Simulation summary

We ran rev-vdW-DF2 on Ti2Cu3 (C2/m) (on the lattice of Ti2Pd3) and found that its density of states within about 0.2 eV of the Fermi energy is 1.242 states/eV per atom.
We ran r2SCAN on InGa2Al3P6 (P3m1) and found that its average volume per atom is 21.3 A^3/atom.
We ran r2SCAN+rVV10 on Zn₄Hg₂Se₃Te₃ (P3m1) and found that its computed electronic band gap is 0.00 eV.
We ran MN15-L on RbCsS (P4₂/mmc) and found that its hole effective mass (harmonic mean over directions) is 2.244 m_e.
We ran r2SCAN+D4 on AlGa₂InAs₄ (P4̄2m) and found that its computed electronic band gap is 0.94 eV.
When Ga₃AlFe₂O₈ (R3̄m) is calculated with LDA (remark: not the ground state), the magnetic moment per atom is 0.57 Bohr magnetons per atom.
We ran HSE06 on FrAg4Br5 (Immm) and found that its computed electronic band gap is 1.90 eV.
When V5RhAl2 (P-4m2) is calculated with HSE06 (remark: doubtful: it includes the strain energy of another functional's geometry), the E_f is -0.44 eV/atom.
When Sr3ZnN2O (P4/mmm) is calculated with LAK, the hole effective mass (harmonic mean over directions) is 0.715 m_e.
We ran HSE06 on Zr3N2 (R-3c) and found that its computed electronic band gap is 0.00 eV.
When TlLi₂PO₄ (I4̄2m) is calculated with r2SCAN, the average volume per atom is 12.5 A^3/atom.
When NiTa2S2O4 (Cm) is calculated with HSE06, the average volume per atom is 14.4 A^3/atom.
When RuNb₅ (P4/mmm) is calculated with PET-OMat-S (machine-learned potential), the E_f is -0.12 eV/atom.
We ran r2SCAN on HfAgGa (Amm2) and found that its density of states within about 0.4 eV of the Fermi energy is 0.489 states/eV per atom, its ħω_p (directional average) is 4.468 eV and its ρ × λ (directional average) is 13.97 10⁻¹⁶ Ω m².
We ran HSE06 on ZnCd₃Se₄ (P3m1) and found that its computed electronic band gap is 1.63 eV.
When GaSc₂C (R3m) is calculated with PET-MAD-S 1.6 (machine-learned potential), the E_f is -0.64 eV/atom.
We ran PET-OMat-S (machine-learned potential) on Hg₃Cd₃Se₅Te (P3m1) ((101̄0) plane strained biaxially by -0.5%) and found that its elastic strain energy is 0.272 meV/atom and its average in-plane stress (σxx + σyy)/2 (tensile > 0) is -0.296 GPa.
When CdZn3S4 (R3m) (at 3 GPa) is calculated with DD-r2SCANH, the computed electronic band gap is 3.35 eV. In experiments on Cd0.25Zn0.75S (alloy, P63mc), the band gap is 3.2 eV (film, optical absorption).
When Y2PtAg (P4/mmm) is calculated with SCAN, the average volume per atom is 22.0 A^3/atom.
When Co2NiGe2 (R3m) is calculated with HSE06, the average volume per atom is 11.7 A^3/atom.
When RuNb₃ (P4/mmm) is calculated with r2SCAN, the elastic-constant Debye temperature TD is 367.0 K.
We ran PET-OMat-S (machine-learned potential) on Sn₂CdPb₂S₅ (R3̄m) and found that its min. optical phonon freq. at Γ (imag. as negative) is 29.95 cm⁻¹.
We ran PBEsol on MoAgLiO₄ (I4̄) and found that its computed direct band gap is 3.002 eV.
We ran MS1 on GaInKNaF₆ (F4̄3m) and found that its E_f is -2.54 eV/atom.